First-principles data

[r²SCAN] Pb1 S1 Se1 (space group P4/nbm, no. 125), 2:2 superlattice: mass density = 6.891 g/cm^3, average nearest-neighbour interatomic distance = 2.533 Å, unit-cell edge length a = 6.321 Å, unit-cell parameter c = 15.36 Å, mean nearest-neighbour distance of Se = 2.372 Å, mean nearest-neighbour distance of S = 2.084 Å
[PBEsol] Co1 Fe1 Ru4 Sc6 (space group P4/mmm, no. 123), 1:1 superlattice: mass density = 7.010 g/cm^3, average nearest-neighbour interatomic distance = 2.714 Å, unit-cell edge length a = 3.149 Å, unit-cell parameter c = 18.85 Å, mean nearest-neighbour (NN) distance of cobalt for a coordination number of 8 = 2.701 Å, mean nearest-neighbour (NN) distance of iron for a coordination number of 8 = 2.726 Å
[r²SCAN] CdHgAs2P2 (space group C222), 2 + 2 superlattice: mass density = 6.021 g/cm^3, average nearest-neighbour interatomic distance = 2.398 Å, unit-cell edge length a = 11.18 Å, b lattice parameter = 11.19 Å, unit-cell parameter c = 4.630 Å, mean nearest-neighbour (NN) distance of arsenic for a coordination number of 4 = 2.548 Å
[r²SCAN] Mo2 Nb1 (space group P-3m1, no. 164): mass density = 9.664 g/cm^3, average nearest-neighbour interatomic distance = 2.757 Å, unit-cell edge length a = 4.505 Å, unit-cell parameter c = 2.785 Å, mean nearest-neighbour (NN) distance of niobium for a coordination number of 8 = 2.771 Å
[r²SCAN] Ce1 Ir1 Si1 (space group I41md, no. 109): mass density = 9.843 g/cm^3, average nearest-neighbour interatomic distance = 2.624 Å, unit-cell edge length a = 4.119 Å, unit-cell parameter c = 14.34 Å, mean nearest-neighbour (NN) distance of iridium for a coordination number of 3 = 2.384 Å
[r²SCAN] ZnSiO3 (space group R3c): mass density = 5.598 g/cm^3, average nearest-neighbour interatomic distance = 1.820 Å, unit-cell edge length a = 4.852 Å, unit-cell parameter c = 12.35 Å, mean nearest-neighbour (NN) distance of silicon for a coordination number of 6 = 1.804 Å; vs expt.: ZnSiO3 (amorphous): density 3.86 g/cm³ (glass)
[r²SCAN] CoSnPb (space group P4/mbm), 1 + 1 superlattice: mass density = 10.97 g/cm^3, average nearest-neighbour interatomic distance = 2.719 Å, unit-cell edge length a = 6.451 Å, unit-cell parameter c = 5.598 Å, mean nearest-neighbour (NN) distance of tin for a coordination number of 15 = 3.208 Å, mean nearest-neighbour (NN) distance of lead for a coordination number of 15 = 3.230 Å
[HSE06] Ag1 Au1 K2 P2 Rb2 (space group C2, no. 5), 1:1 superlattice: mass density = 4.235 g/cm^3, average nearest-neighbour interatomic distance = 2.918 Å, unit-cell edge length a = 7.712 Å, b lattice parameter = 10.12 Å, unit-cell parameter c = 6.188 Å, angle β between the conventional lattice vectors a and c = 90.45 deg
[r²SCAN] Cu6InSn (space group P-3m1), 2 + 2 superlattice: mass density = 9.124 g/cm^3, average nearest-neighbour interatomic distance = 2.602 Å, unit-cell edge length a = 5.496 Å, unit-cell parameter c = 8.555 Å, mean nearest-neighbour (NN) distance of tin for a coordination number of 12 = 2.738 Å, mean nearest-neighbour (NN) distance of indium for a coordination number of 12 = 2.739 Å
[rev-vdW-DF2] S1 Se1 V1 (space group P-3m1, no. 164), 4:4 superlattice: mass density = 4.902 g/cm^3, average nearest-neighbour interatomic distance = 2.403 Å, unit-cell edge length a = 3.254 Å, unit-cell parameter c = 23.93 Å, mean nearest-neighbour (NN) distance of selenium for a coordination number of 3 = 2.481 Å, mean nearest-neighbour (NN) distance of sulfur for a coordination number of 3 = 2.351 Å
[r²SCAN] ZrTa2NiSi4 (space group Pm): mass density = 8.294 g/cm^3, average nearest-neighbour interatomic distance = 2.413 Å, unit-cell edge length a = 4.902 Å, b lattice parameter = 3.681 Å, unit-cell parameter c = 7.028 Å, angle β between the conventional lattice vectors a and c = 99.85 deg
[r²SCAN] ZnCN2 (space group R-3m): mass density = 4.118 g/cm^3, average nearest-neighbour interatomic distance = 1.465 Å, unit-cell edge length a = 3.240 Å, unit-cell parameter c = 14.03 Å, mean nearest-neighbour (NN) distance of zinc for a coordination number of 6 = 2.175 Å
[r²SCAN] Mo2RhCo (space group P4/mmm): mass density = 10.80 g/cm^3, average nearest-neighbour interatomic distance = 2.630 Å, unit-cell edge length a = 2.682 Å, unit-cell parameter c = 7.558 Å, mean nearest-neighbour (NN) distance of molybdenum for a coordination number of 12 = 2.679 Å
[PBEsol] As1 Cr2 (space group Fm-3m, no. 225) (remark: not the ground state): mass density = 6.743 g/cm^3, average nearest-neighbour interatomic distance = 2.428 Å, unit-cell edge length a = 5.607 Å, mean nearest-neighbour (NN) distance of arsenic for a coordination number of 8 = 2.428 Å; vs expt.: As1 Cr2 (tetragonal, P4/nmm): density 7.04 g/cm³ (298 K)
[PBEsol] S4 Sn1 Zr1 (space group I-4, no. 82): mass density = 3.355 g/cm^3, average nearest-neighbour interatomic distance = 2.409 Å, unit-cell edge length a = 5.650 Å, unit-cell parameter c = 10.49 Å, mean nearest-neighbour (NN) distance of sulfur for a coordination number of 2 = 2.410 Å
[r²SCAN] C1 N1 Ti4 (space group I-4m2, no. 119), 1:1 superlattice: mass density = 4.630 g/cm^3, average nearest-neighbour interatomic distance = 2.078 Å, unit-cell edge length a = 4.185 Å, unit-cell parameter c = 8.910 Å, mean nearest-neighbour (NN) distance of nitrogen for a coordination number of 6 = 2.088 Å, mean nearest-neighbour (NN) distance of carbon for a coordination number of 6 = 2.095 Å
[PBEsol] Ba2 Co1 Mg4 Pt1 (space group Amm2, no. 38), 1:1 superlattice: mass density = 5.166 g/cm^3, average nearest-neighbour interatomic distance = 2.830 Å, unit-cell edge length a = 8.142 Å, b lattice parameter = 4.367 Å, unit-cell parameter c = 11.32 Å, mean nearest-neighbour (NN) distance of platinum for a coordination number of 6 = 2.771 Å
[HSE06] Al1 Ga1 Se3 (space group Pmm2, no. 25), 1:1 superlattice: mass density = 4.334 g/cm^3, average nearest-neighbour interatomic distance = 2.371 Å, unit-cell edge length a = 3.858 Å, b lattice parameter = 11.69 Å, unit-cell parameter c = 5.667 Å, mean nearest-neighbour (NN) distance of gallium for a coordination number of 4 = 2.429 Å
[r²SCAN] B2 Ti1 V1 (space group C2/m, no. 12), 2:2 superlattice: mass density = 5.124 g/cm^3, average nearest-neighbour interatomic distance = 2.029 Å, unit-cell edge length a = 8.268 Å, b lattice parameter = 3.147 Å, unit-cell parameter c = 6.001 Å, angle β between the conventional lattice vectors a and c = 90.02 deg
[HSE06] Ba1 Ca1 O6 Pb1 Zr1 (space group Cm, no. 8), 1:1 superlattice: mass density = 6.664 g/cm^3, average nearest-neighbour interatomic distance = 2.174 Å, unit-cell edge length a = 10.09 Å, b lattice parameter = 5.916 Å, unit-cell parameter c = 5.853 Å, angle β between the conventional lattice vectors a and c = 125.3 deg
[HSE06] Cu2AlGaO4 (space group P-3m1), 1 + 1 superlattice: mass density = 5.705 g/cm^3, average nearest-neighbour interatomic distance = 1.881 Å, unit-cell edge length a = 2.917 Å, unit-cell parameter c = 11.37 Å, mean nearest-neighbour (NN) distance of aluminum for a coordination number of 6 = 1.931 Å, mean nearest-neighbour (NN) distance of gallium for a coordination number of 6 = 1.971 Å
[HSE06] B1 Cu1 S2 (space group I-42d, no. 122): mass density = 4.070 g/cm^3, average nearest-neighbour interatomic distance = 2.025 Å, unit-cell edge length a = 5.026 Å, unit-cell parameter c = 8.948 Å, mean nearest-neighbour (NN) distance of sulfur for a coordination number of 2 = 1.938 Å; vs expt.: a = 5.044, c = 8.947 Å (powder X-ray diffraction)
[PBEsol] Ca2 Co2 Si1 Sn1 (space group P4mm, no. 99), 1:1 superlattice: mass density = 4.912 g/cm^3, average nearest-neighbour interatomic distance = 2.556 Å, unit-cell edge length a = 4.100 Å, unit-cell parameter c = 6.936 Å, mean nearest-neighbour (NN) distance of silicon for a coordination number of 4 = 2.284 Å, mean nearest-neighbour (NN) distance of tin for a coordination number of 4 = 2.541 Å
[r²SCAN] Co2Ir2Rh (space group P4/n), 2 + 2 superlattice: mass density = 15.46 g/cm^3, average nearest-neighbour interatomic distance = 2.532 Å, unit-cell edge length a = 6.006 Å, unit-cell parameter c = 7.208 Å, mean nearest-neighbour (NN) distance of iridium for a coordination number of 12 = 2.672 Å, mean nearest-neighbour (NN) distance of cobalt for a coordination number of 12 = 2.606 Å